Benchmark for hexagonal K2SiF6 (P63mc)

Volume
- calculated, DFT-r2SCAN: 13.77 Å³/atom
- expt.: 14.16 Å³/atom (diffraction)